[DFT-PBEsol] cubic barium zirconium oxide, uniaxial [001] strain of -1%: low-frequency dielectric constant = 74.6; vs lab value: unstrained BaZrO3 (cubic perovskite, Pm-3m): static permittivity = 36 (ceramic, 300 K, dielectric spectroscopy)
[DFT-HSE06] B5N2P2As in R3m: mean atomic volume = 9.6 A^3/atom
[DFT (LDA)] Ti3Ge in Pm-3n: bulk modulus = 147 GPa
[MACE-MPA-0 (machine-learned potential)] Ti6PtSn2 in P-62m (remark: without LO-TO splitting): maximum zone-center phonon frequency (no LO-TO splitting) = 215 cm⁻¹